* MgFe2O4 [Fd-3m], (331) surface: r2SCAN meta-GGA (remark: may be polar) surface energy per unit area 1.44 J m-2
* Pd3Te2 [Cmcm, No. 63]: r2SCAN+rVV10 enthalpy of formation -0.34 eV/atom
* Mn2Al [I4/mmm, No. 139]: r2SCAN meta-GGA bulk modulus K 87 GPa
* B2 ScZn (111) surface: r2SCAN+rVV10 surface energy per unit area 1.77 J m-2
* Sr3LaZnRuO8 [Amm2]: HSE06 hybrid DFT theoretical smallest direct gap 2.64 eV
* LiPd3 [Pm-3m], (221) surface: r2SCAN meta-GGA surface energy per unit area 1.46 J m-2
* Rb2Zn3O4 [C2/c, No. 15]: r2SCAN meta-GGA crystallographic density Dx 5.15 g/cm^3, formation energy ΔEcp relative to the most competing phases -28 meV atom⁻¹, E_coh per atom 3.48 eV/atom
* Sr3P4 [Fdd2, No. 43]: r2SCAN meta-GGA volume 26.1 A^3/atom; vs experiment: volume = 25.90 Å³/atom (diffraction)